Simulation summary

| compound | space group | case | theory | remark | result | measured |
|---|---|---|---|---|---|---|
| monoclinic ordered Mn₂Ga₀.₅Al₂.₅ | No. 12 | - | r²SCAN | - | γ (most stable face and termination) 1.13 J/m^2; WF of the most easily formed facet in its most stable termination 4.41 eV; top-view Al coverage of the most stable facet 60 % | - |
| monoclinic Cu₂₄As₇PoS₃₁Cl | No. 8 | - | r²SCANh | - | mass per unit volume 4.63 g/cm3; energy above the lowest-energy combination of other phases 11 meV atom⁻¹ | - |
| monoclinic As₂Se₃ | No. 12 | - | HSE06 | - | calculated bandgap 1.05 eV | As2Se3 (amorphous): optical gap 1.73 eV (optical absorption and reflectivity) |
| Mg8MoCd8Sn15As32 | P-4 | - | r²SCAN+rVV10 | the magnetic order is undecided | net magnetic moment μ 0.03 μB per atom | - |
| tetragonal TiSr₂GeO₆ | No. 123 | - | r²SCAN | - | mass per unit volume 5.67 g/cm3; energy above the lowest-energy combination of other phases 31 meV atom⁻¹; crystal binding energy relative to isolated atoms 5.88 eV/atom | - |
| rhombohedral NbLiO₂ | No. 160 | - | r²SCAN | - | shear modulus G 83 GPa; E 213 GPa | - |
| orthorhombic Mg₂Ge | No. 62 | Hᵢ | r²SCAN | - | Eb of one added H atom -0.45 eV; volume occupied by a single inserted H atom 5.2 Å^3; net spin moment change of the simulation cell after inserting one hydrogen atom 0.00 μB | - |
| cubic IrRu₃ | No. 221 | - | r²SCAN | - | formation enthalpy 0.03 eV/atom | - |
| triclinic Cs₅SbTe₄O₄F₂₆ | No. 1 | - | r²SCAN | - | cell volume per atom 18.2 Å^3/atom | - |
| fluorite-type MgF₂ | - | - | HSE06 | - | calculated bandgap 8.70 eV | MgF2 (P42/mnm): band gap 12.0 eV |
| γ-InSe | R3m | - | r²SCAN | - | r2SCAN-calculated ε_inf 7.22 | electronic permittivity 7.34 (layered, in the basal plane, reflectivity) |
| hexagonal Os₃MnY₂ | No. 194 | - | r²SCAN | - | mass per unit volume 12.44 g/cm3; energy above the lowest-energy combination of other phases -18 meV atom⁻¹; crystal binding energy relative to isolated atoms 6.30 eV/atom; density of states at the Fermi level 0.79 per eV per atom | - |
| orthorhombic MoNbTaBAs | No. 63 | - | r²SCAN+rVV10 | - | formation enthalpy -0.58 eV/atom | - |
| hexagonal Sn₆Ni₂Co₅Sb | No. 191 | no spin | r²SCAN | - | mass per unit volume 8.84 g/cm3; crystal binding energy relative to isolated atoms 3.93 eV/atom; density of states at the Fermi level 0.511 per eV per atom | - |
| orthorhombic Mn₂LaAsN | No. 63 | (112) surface plane | r²SCAN | - | adsorption energy of intact NH₃ (r²SCAN) -0.82 eV | - |
| orthorhombic ordered Co₃Ga₀.₅Al₀.₅B₃ | No. 63 | - | r²SCAN | the magnetic order is undecided | maximum local magnetic moment 0.41 μB; magnetic polarization J 0.00 T; magnitude of the spin polarization at the Fermi level 0.00 %; energy advantage of parallel spin alignment over the best alternative arrangement 0.0 meV per magnetic atom | - |
| ScRhTe | P63mc | (10-10) surface | r²SCAN | - | surface formation energy 0.85 J/m^2 | - |
| HgAl2S4 | Pc | - | HSE06 | - | calculated minimum direct energy gap 3.29 eV | - |
| monoclinic RuAsSe | No. 14 | - | r²SCAN | - | formation enthalpy -0.48 eV/atom | - |
| trigonal Sc₄AuZn₈Ag₃O₁₆ | No. 164 | - | the study of doping limits (r²SCAN, against HSE06's band edges) | - | p-type pinning energy relative to the VBM -0.13 eV; n-type Fermi-level limit below EC 1.29 eV | - |
| orthorhombic Zn₂BaO₃ | No. 71 | - | HSE06 | - | calculated bandgap 3.16 eV | - |
| tetragonal AlTi₃GeSi₄ | No. 141 | (116) surface plane | r²SCAN | - | surface formation energy 1.73 J/m^2 | - |
| orthorhombic ordered MnCoNiSn₀.₅Ge₀.₅ | No. 47 | - | r²SCAN | - | net magnetic moment μ 1.35 μB per atom | - |
| trigonal LiAsTeO₆ | No. 163 | - | r²SCAN | - | EST (hole) 0.85 eV; self-trapped hole level depth 2.18 eV | - |
| CsOH·3H2O | P21/c | - | r²SCAN+rVV10 | - | K0 21 GPa | - |
| triclinic Ta₂Ti₂Sc₉C₁₁ | No. 2 | (210) surface plane | r²SCAN | - | surface formation energy 1.50 J/m^2 | - |
| trigonal Mg₃As₂ | - | - | r²SCAN | - | K0 58 GPa | - |
| hexagonal Al₂Na₃H₉ | No. 176 | - | r²SCAN+rVV10 | - | mass per unit volume 1.06 g/cm3; crystal binding energy relative to isolated atoms 2.47 eV/atom | - |
| triclinic PbFe₇(SO₄)₈(OH)₇·H₂O | No. 1 | - | r²SCAN+U+rVV10 | - | shear modulus G 36 GPa; E 91 GPa | - |
| rhombohedral Tb₇Ag₇LiRb₁₃Cl₄₂ | No. 146 | - | r²SCAN+rVV10 | 4f moments left out | net magnetic moment μ 0.00 μB per atom | - |
| orthorhombic Pd₆Mg₅Si | No. 65 | - | r²SCAN | - | formation enthalpy -0.70 eV/atom | - |
| monoclinic Ti₃Hf₃C₂N₃ | No. 11 | (101̄) surface plane | r²SCAN | - | surface formation energy 1.83 J/m^2 | - |